LDA gives rock-salt scandium antimonide [Fm-3m] a mean atomic volume of 23.6 Å^3/atom. In the lab, it shows a volume of 25.05 Å³/atom (diffraction). PBEsol+D3(BJ) gives MgSrO2 [P4/mmm] a mean atomic volume of 13.6 Å^3/atom. PBEsol predicts that beryllium (Be) [P63/mmc] has a mean atomic volume of 7.8 Å^3/atom. As measured, it has a volume of 8.11 Å³/atom (diffraction). PBEsol gives full-Heusler SnNi2Hf [Fm-3m] a mean atomic volume of 14.8 Å^3/atom. As measured, it has a volume of 15.19 Å³/atom (diffraction). PBE+D3(BJ) predicts that zincite (zinc oxide) (+3.6% biaxial strain parallel to (0001)) has a mean atomic volume of 12.3 Å^3/atom. In the lab, unstrained ZnO (P63mc) shows a volume of 11.90 Å³/atom (293 K, diffraction). MACE-MPA-0 (machine-learned potential) predicts that ordered Sc0.5Ga0.5N [P-4m2] has a mean atomic volume of 13.1 Å^3/atom. PET-OMat-S (machine-learned potential) gives MoP [P-6m2] a mean atomic volume of 14.5 Å^3/atom. Experimentally, it has a volume of 14.35 Å³/atom (diffraction). LDA predicts that AlB2N2P [P3m1] (+0.75% biaxial strain parallel to (0001)) has a mean atomic volume of 9.4 Å^3/atom. r2SCAN predicts that ordered Hf0.75Ti0.25N [Pm-3m] has a mean atomic volume of 11.2 Å^3/atom. PET-OMAD-S (machine-learned potential) predicts that antifluorite lithium selenide [Fm-3m] (at 6 GPa) has a mean atomic volume of 15.3 Å^3/atom. As measured, Li2Se (Fm-3m) at ambient pressure has a volume of 18.05 Å³/atom (diffraction). PET-OMAD-S (machine-learned potential) predicts that AlNaSi [P4/nmm] (at 6 GPa) has a mean atomic volume of 18.2 Å^3/atom. Measurements on AlNaSi (P4/nmm) at ambient pressure find a volume of 21.03 Å³/atom (diffraction). PBEsol gives NbIr3 [Pm-3m] a mean atomic volume of 14.6 Å^3/atom. In the lab, it shows a volume of 14.72 Å³/atom (diffraction). r2SCAN predicts that rock-salt zirconium carbide has a mean atomic volume of 13.1 Å^3/atom. Measurements on it find a volume of 12.98 Å³/atom (298 K, diffraction). PBEsol gives zinc-blende ZnS [F-43m] a mean atomic volume of 19.2 Å^3/atom. Measurements on it find a volume of 19.09 Å³/atom (diffraction). PBE predicts that Sb3AlP4 [P-4m2] has a mean atomic volume of 26.5 Å^3/atom. r2SCAN gives GaCaC [P4/nmm] a mean atomic volume of 17.5 Å^3/atom. PET-OMAD-S (machine-learned potential) gives L12 ZnPt3 [Pm-3m] a mean atomic volume of 14.5 Å^3/atom. Experiment gives it a volume of 14.75 Å³/atom (diffraction). BLYP predicts that rock-salt cadmium oxide (at 4 GPa) has a mean atomic volume of 13.8 Å^3/atom. Measurements on CdO (Fm-3m) at ambient pressure find a volume of 12.94 Å³/atom (diffraction). PBEsol predicts that AgScO2 [P63/mmc] has a mean atomic volume of 13.6 Å^3/atom. PET-OMAD-S (machine-learned potential) gives fcc technetium a mean atomic volume of 14.1 Å^3/atom. Experimentally, Tc (P63/mmc) has a volume of 14.30 Å³/atom (diffraction). PBEsol predicts that ordered Sn0.875Ge0.125 [P-43m] has a mean atomic volume of 33.3 Å^3/atom. rev-vdW-DF2 gives ordered CdS0.5Se0.5 [P-4m2] (+2% strain applied along the [001] axis) a mean atomic volume of 27.8 Å^3/atom. PBEsol+D3(BJ) predicts that ordered Mg0.75Zn0.25O [Pm-3m] (-1% biaxial strain parallel to (001)) has a mean atomic volume of 9.2 Å^3/atom. PBEsol gives ZrSiC2 [P63mc] a mean atomic volume of 13.1 Å^3/atom. PBEsol predicts that lithium metal (Li) [Im-3m] has a mean atomic volume of 20.2 Å^3/atom. Measurements on it find a volume of 21.61 Å³/atom (293 K, diffraction). PET-OMAD-S+D3(BJ) (machine-learned potential) gives zinc-blende CdTe [F-43m] a mean atomic volume of 33.0 Å^3/atom. Experiment gives it a volume of 34.01 Å³/atom (diffraction). PET-OMAD-S (machine-learned potential) predicts that rutile GeO2 [P42/mnm] (at 4 GPa) has a mean atomic volume of 9.3 Å^3/atom. As measured, GeO2 (P42/mnm) at ambient pressure has a volume of 9.20 Å³/atom (diffraction). PET-OMAD-S (machine-learned potential) predicts that zinc-blende gallium nitride has a mean atomic volume of 11.4 Å^3/atom. In the lab, GaN (P63mc) shows a volume of 11.52 Å³/atom (diffraction). rVV10 gives VTa2N3 [P-6] a mean atomic volume of 11.0 Å^3/atom. PBEsol predicts that Cd2MgTe3 [I-4m2] has a mean atomic volume of 33.9 Å^3/atom. PBEsol predicts that D022 vanadium trialuminide (at 3 GPa) has a mean atomic volume of 14.1 Å^3/atom. r2SCAN gives SnCs2Br2Cl4 [I4/mmm] a mean atomic volume of 33.5 Å^3/atom.